compound  symmetry  method  remark  result  experiment
CaFeOS  No. 36  HSE06  -  computed band gap 3.08 eV  CaFeOS (polar hexagonal layered, CaZnOS type, P63mc): band gap = 1.43 eV (powder, diffuse reflectance UV-visible spectroscopy)
C₁₄H₁₂F₄Br₂N₂  No. 14  HSE06+D3  doubtful: two programs disagree under rVV10  volume 11.3 Å³ per atom  -